{"compound": "hexagonal NaCl", "space_group": "P6_3/mmc, hexagonal", "measured": "NaCl (Fm-3m): volume = 22.43 Å³/atom (298 K, diffraction)", "method": "LDA", "V/N [Å^3/atom]": 24.9}
{"compound": "trigonal AlZrN2", "space_group": "P-3m1, trigonal", "method": "LDA", "density of electronic states g(E) within roughly 0.2 eV on either side of the Fermi level [states/eV per atom]": 0.240, "avg. Fermi velocity v_F [10⁵ m/s]": 7.071}
{"compound": "tetragonal PbTiO3", "system": "uniaxial strain ε = +0.8% along [001]", "measured": "unstrained PbTiO3 (perovskite, P4mm): static permittivity = 200 (approximate value)", "method": "PBE", "static dielectric constant ε_0": 32.0}
{"compound": "orthorhombic TiNbGa2", "space_group": "Pmmm, orthorhombic", "method": "LDA", "remark": "without LO-TO splitting", "highest phonon wavenumber at q = 0 (without LO–TO splitting) [cm-1]": 277}
{"compound": "rhombohedral ScTiN2", "space_group": "R-3m, rhombohedral", "method": "PBEsol", "density of electronic states g(E) within roughly 0.4 eV on either side of the Fermi level [states/eV per atom]": 0.308, "energy difference ΔE with respect to the P3m1 ordered configuration [meV per atom]": -4.773}
{"compound": "SiGe", "space_group": "P-3m1", "system": "+4.5% biaxial strain in the (0001) plane", "measured": "Si0.5Ge0.5 (alloy, amorphous): optical gap = 1.45 eV (film, hydrogenated a-Si,Ge:H, about 50 at.% Ge, glow discharge, Tauc plot)", "method": "HSE06", "remark": "doubtful: the step to a band edge, which was taken from another method's bands, may not hold here", "theoretical band gap E_g [eV]": 0.00}
{"compound": "monoclinic AuTeI", "space_group": "P2_1/c, monoclinic", "system": "(010) plane strained biaxially by -3%", "measured": "unstrained AuTeI (P21/c): volume = 32.36 Å³/atom (diffraction)", "method": "SevenNet-l3i5+D3(BJ) (machine-learned potential)", "remark": "doubtful: it relaxed to a cell whose proportions differ from the given one's by over 8%", "V/N [Å^3/atom]": 29.8}
{"compound": "trigonal WTeMoO9", "space_group": "P-3m1, trigonal", "system": "ordered, space group P-3m1, 100% unlike pairs", "method": "optB86b-vdW", "remark": "doubtful: it includes the strain energy of another functional's geometry", "energy difference ΔE with respect to the P3m1 ordered configuration [meV per atom]": -0.024}
{"compound": "rhombohedral ordered Sc0.4In0.2Al0.4N", "space_group": "R-3m, rhombohedral", "system": "uniaxial strain ε = +1% along [0001]", "method": "MACE-MPA-0 (machine-learned potential)", "V/N [Å^3/atom]": 10.7}
{"compound": "NbTaCr2N2", "space_group": "P4mm", "method": "PET-OMat-S (machine-learned potential)", "lowest zone-centre optic mode frequency (negative when imaginary) [cm-1]": 114.7}
{"compound": "tetragonal CaPd2Ge2", "space_group": "I4/mmm, tetragonal", "method": "r2SCAN", "V/N [Å^3/atom]": 18.8}
{"compound": "WS2", "system": "sheet", "method": "PBEsol", "conduction band minimum below the vacuum level [eV]": 3.76}
{"compound": "cubic InF3", "space_group": "Pm-3m, cubic", "system": "(110) plane strained biaxially by -3%", "method": "PW91", "remark": "doubtful", "harmonic mean of the directional hole effective masses [mₑ]": 2.688}
{"compound": "trigonal MnFe2", "space_group": "P-3m1, trigonal", "method": "MEAM (force field)", "V/N [Å^3/atom]": 12.0}
{"compound": "monoclinic ordered W0.5Mo0.5N", "space_group": "Cm, monoclinic", "method": "PBEsol", "density of electronic states g(E) within roughly 0.4 eV on either side of the Fermi level [states/eV per atom]": 0.397}
{"compound": "hexagonal MgTiInC", "space_group": "P-6m2, hexagonal", "system": "constrained to the MgZrInC lattice", "method": "rev-vdW-DF2", "density of electronic states g(E) within roughly 0.2 eV on either side of the Fermi level [states/eV per atom]": 0.362}